{"formula": "RhCo2Ni8", "sg": "C2/m", "xc": "vdW-DF-cx", "magnetic moment per atom [μB per atom]": 0.84}
{"formula": "CdSe7Zn6", "sg": "R3m", "case": "(0001) in-plane biaxial strain of +1.5%", "xc": "PBEsol", "hole effective mass mh* harmonically averaged over directions [m_0]": 0.322, "E_strain [meV atom⁻¹]": 3.791, "mean in-plane stress (negative in compression) [GPa]": 1.720}
{"formula": "AlGa4In3N8", "sg": "Pm", "xc": "GW (G₀W₀@r2SCAN)", "calculated direct gap Eg,dir [eV]": 1.736, "median energy of optical excitations [eV]": 7.763}
{"formula": "Ag2InLa4Rh", "sg": "R-3m", "case": "(0001) in-plane biaxial strain of +2%", "xc": "r2SCAN", "cell volume per atom [Å³ per atom]": 27.7}
{"formula": "Au3CuIn2", "sg": "P3m1", "xc": "PET-OMat-S (machine-learned potential)", "incompressibility [GPa]": 70}
{"formula": "In2CoNiBi2", "sg": "R3m", "xc": "r2SCAN", "E_form [eV atom⁻¹]": 0.08}
{"formula": "Ga5RuU", "sg": "P4/mmm", "xc": "PBEsol", "average DOS within approximately ±0.4 eV of the Fermi level [states/eV per atom]": 0.840, "largest atomic spin magnetic moment [μB]": 1.631}
{"formula": "CPbY2", "sg": "P63/mmc", "xc": "PBEsol", "frequency of the lowest Γ-point optical mode (negative values denote imaginary frequencies) [cm-1]": 40.27}
{"formula": "B2 InRh", "xc": "MS-B86bl", "average DOS within approximately ±0.2 eV of the Fermi level [states/eV per atom]": 0.603, "avg. Fermi velocity vF [10⁵ m/s]": 3.706}
{"formula": "InNbO8P2", "sg": "C2/m", "case": "under an applied pressure of 3 GPa", "xc": "PBEsol", "refractive index at 193 nm": 1.242, "extinction coefficient at 193 nm": 1.112}
{"formula": "BaGeIrO6", "sg": "P312", "xc": "N12", "average DOS within approximately ±0.2 eV of the Fermi level [states/eV per atom]": 0.440, "electron spin polarization in an energy window around EF [%]": 45.13, "largest atomic spin magnetic moment [μB]": 1.251}
{"formula": "Au4Cu3", "sg": "I4/mmm", "xc": "EAM (force field)", "remark": "doubtful: it relaxed to a cell whose proportions differ from the given one's by over 8%; without LO-TO splitting", "maximum zone-center phonon frequency (no LO-TO splitting) [cm-1]": 206}
{"formula": "B4FeNi7", "sg": "Cmm2", "xc": "OFR2", "average DOS within approximately ±0.4 eV of the Fermi level [states/eV per atom]": 0.680, "electron spin polarization in an energy window around EF [%]": -12.91, "largest atomic spin magnetic moment [μB]": 1.945}
{"formula": "Co6IrPt", "sg": "P-6m2", "xc": "LDA", "local orbital moment on the most magnetic species [μB]": 0.079, "isotropic Poisson ratio (VRH)": 0.291, "polycrystalline longitudinal sound velocity [km s⁻¹]": 5.577, "polycrystalline shear wave velocity [km s⁻¹]": 3.025, "Debye temperature ΘD from the average sound velocity [K]": 450.3}
{"formula": "S8Sn2TiV", "sg": "P-3m1", "xc": "r2SCAN", "magnetic moment per atom [μB per atom]": 0.08}
{"formula": "NbMo", "sg": "C2/m", "xc": "HSE06", "remark": "without LO-TO splitting", "maximum zone-center phonon frequency (no LO-TO splitting) [cm-1]": 255}
{"formula": "CoNiCl6", "sg": "P-31m", "case": "+3% uniaxial strain along [0001]", "xc": "rev-vdW-DF2", "electron spin polarization in an energy window around EF [%]": 97.35, "largest atomic spin magnetic moment [μB]": 0.760, "E_strain [meV atom⁻¹]": 4.808, "stress along the uniaxial loading direction (positive for tension) [GPa]": 2.682}
{"formula": "BNi2", "sg": "I4/mcm", "xc": "SevenNet-0 (machine-learned potential)", "cell volume per atom [Å³ per atom]": 8.8, "expt.": "volume = 8.82 Å³/atom (diffraction)"}
{"formula": "CsLi3O12Ta4", "sg": "Im-3", "xc": "PBEsol", "theoretical density [g/cm³]": 7.702, "mean NN distance [Å]": 2.072, "a-axis lattice constant [Å]": 7.726, "average Cs-site bond length (12 nearest neighbors) [Å]": 2.799}
{"formula": "AsP3S6", "sg": "P21/m", "xc": "r2SCAN+D3(BJ)", "electron effective mass [m_0]": 0.30}
{"formula": "Ge4S2SeSn4Te5", "sg": "P2/m", "xc": "r2SCAN", "average Ge-site bond length (6 nearest neighbors) [Å]": 2.891}
{"formula": "Ge2Ni3Ta", "sg": "P63/mmc", "xc": "r2SCAN", "average DOS within approximately ±0.4 eV of the Fermi level [states/eV per atom]": 0.544}
{"formula": "BaO6SrTi2", "sg": "P4/mmm", "xc": "r2SCAN+rVV10", "calculated direct gap Eg,dir [eV]": 2.267, "expt.": "BaO6SrTi2 (alloy, Pm-3m): smallest direct gap = 3.96 eV (film, optical transmittance)"}
{"formula": "C54H58Si2", "sg": "P-1", "xc": "LDA", "remark": "doubtful: it includes the strain energy of another functional's geometry", "E_form [eV atom⁻¹]": -0.06}
{"formula": "C2H5AsO2", "sg": "P1", "case": "at 4 GPa", "xc": "PBEsol+D3(BJ)-ATM+SOC", "calculated bandgap energy [eV]": 3.57}
{"formula": "As3La6P2Sb", "sg": "Cm", "xc": "PET-OMat-S (machine-learned potential)", "cell volume per atom [Å³ per atom]": 29.9}
{"formula": "ordered TaSe0.75S1.25", "sg": "R3m", "xc": "rVV10", "E_form [eV atom⁻¹]": -0.97}
{"formula": "MgO6Sc2Si", "sg": "P-6m2", "xc": "optPBE-vdW", "E_form [eV atom⁻¹]": -3.16}
{"formula": "Cu2HgSSe3Si", "sg": "Cm", "xc": "PET-OMat-S (machine-learned potential)", "remark": "without LO-TO splitting", "maximum zone-center phonon frequency (no LO-TO splitting) [cm-1]": 443}
{"formula": "Pt6Se", "sg": "R-3m", "xc": "LDA", "remark": "doubtful: it includes the strain energy of another functional's geometry", "E_form [eV atom⁻¹]": 0.17}
{"formula": "CoMn5", "sg": "P-62m", "case": "+4.5% shear deformation between [0001] and [11-20]", "xc": "r2SCAN", "reflectance R at λ = 589 nm [%]": 71.95, "refractive index at 589 nm": 4.902}
{"formula": "Pt4S7Se3Sn", "sg": "P3m1", "case": "under an applied pressure of 1.5 GPa", "xc": "r2SCAN+D3(BJ)", "average DOS within approximately ±0.4 eV of the Fermi level [states/eV per atom]": 0.093}